Formula, Space group, System, Theory, Remark, Result, experiment
TiNbAl₆, No. 65, -1.5% uniaxial deformation along [100], DFT-PBEsol, -, calculated bandgap 0.0 eV, -
wurtzite ZnSe, No. 186, -, DFT (LDA), -, formation enthalpy -0.7 eV atom⁻¹, ZnSe (F-43m): formation enthalpy -163 kJ/mol (298 K)
FePt, No. 221, in the FeCo lattice, EAM (force field), without LO-TO splitting, ω_max(Γ) 276 cm-1, -
L12 ZnPt₃, -, -, WC, -, density of states within about 0.4 eV of the Fermi energy 0.800 states/eV per atom, -
Li₂TaAsO₆, No. 148, -, DFT-PBE, -, density ρ 6.157 g/cm³; mean nearest-neighbour distance 1.894 angstrom; lattice constant a 5.055 angstrom; c-axis lattice parameter 13.37 angstrom; mean distance d_avg of the 6 nearest atoms from the As site 1.854 angstrom, -
HgSiBi₂, No. 156, -, DFT-PBEsol, -, lattice constant a 4.555 angstrom; c-axis lattice parameter 7.548 angstrom; density ρ 7.919 g/cm³; mean nearest-neighbour distance 2.737 angstrom; shortest center-to-vertex distance in the Hg coordination polyhedron 2.803 angstrom; longest Hg–neighbour distance in the first coordination sphere 2.918 angstrom, -
BiSb₃S₆, -, two-dimensional (2D) nanosheet, DFT-PBE, -, mean nearest-neighbour distance 2.584 angstrom; geometric thickness (center to center of the outermost atoms) 6.601 angstrom; lattice constant a 3.916 angstrom; lattice constant b 7.230 angstrom; average first-shell bond length around the S site 2.854 angstrom, -
Hf3Cr3B, Fd-3m, -, DFT-PBE, -, average volume per atom 16 A^3/atom, -
NiAs₂O₆, No. 162, -, DFT-HSE06, -, maximum spin magnetic moment on a single atom 1.769 Bohr magnetons, "ordered moment 2.11 μB (for Ni, neutron powder diffraction)"
YCdSn₂, No. 38, -, DFT-PBEsol, -, density of states within about 0.2 eV of the Fermi energy 0.589 states/eV per atom; avg. Fermi velocity vF 5.092 10⁵ m/s, -
ordered SnS₁.₇₅Se₀.₂₅, No. 8, -, PBE+D3(BJ), doubtful, hole effective mass mh* harmonically averaged over directions 0.593 m₀, -
ordered KCl₀.₅Br₀.₅, No. 123, at 4.5 GPa, RPBE, -, average volume per atom 31 A^3/atom, -
Ca2YInTe5, P21, -, PET-OMAD-S (machine-learned potential), -, softest optical mode frequency at q = 0 (negative if unstable) 27.19 cm-1, -
Eu2InAl3, R-3m, -, SCAN, -, maximum spin magnetic moment on a single atom 6.647 Bohr magnetons, -
Cs₂HgTe₂, No. 55, -, PET-MAD-S 1.6+D3(BJ) (machine-learned potential), -, Hill-averaged shear modulus GH 4.84 GPa; Hill Young's modulus EH 12.81 GPa; νH 0.323; polycrystalline longitudinal elastic wave velocity vl 1.917 km s⁻¹; transverse sound velocity vt of the polycrystalline aggregate 0.979 km s⁻¹; Debye temperature ΘD from the average sound velocity 90.21 K, -
ZrNb5, P2/m, -0.75% uniaxial strain along [010], DFT-PBEsol, -, density of states within about 0.2 eV of the Fermi energy 1.491 states/eV per atom, -
ordered Cd₀.₅Zn₀.₅Se, No. 160, "biaxial ε∥ = +2%, (0001) plane", PET-OMAD-S+D3(BJ) (machine-learned potential), -, softest optical mode frequency at q = 0 (negative if unstable) 40.62 cm-1, -
cubic BaTiO₃, No. 221, +1.5% uniaxial deformation along [001], DFT-PBE, -, average volume per atom 13 A^3/atom, unstrained BaTiO3 (Pm-3m): volume 12.87 Å³/atom (diffraction)
RbO3Cl, R3m, -, DFT-PBE, -, static dielectric constant κ 6, -
RbNaO, No. 129, -, PBEsol+D3(BJ), doubtful: it includes the strain energy of another functional's geometry, formation enthalpy -0.9 eV atom⁻¹, -
ordered Cd₀.₅Zn₀.₅F₂, No. 65, at 12 GPa, PET-MAD-S 1.6+D3(BJ) (machine-learned potential), -, average volume per atom 12 A^3/atom, -
MgHgSe2, P3m1, -, DFT (LDA), -, bulk elastic modulus 53 GPa, -
Cu₂Al₃, No. 164, "biaxial ε∥ = -0.8%, (0001) plane", PET-OMat-S (machine-learned potential), -, average volume per atom 15 A^3/atom, -
LiYF₄, No. 166, -, DFT-PBE, -, Hill-averaged shear modulus GH 21.39 GPa; Hill Young's modulus EH 56.20 GPa; stiffness matrix element C11 124.5 GPa; stiffness matrix element C12 47.62 GPa; stiffness matrix element C13 26.31 GPa, "LiYF4 (I41/a): shear modulus 32 GPa, Young's modulus 75 GPa"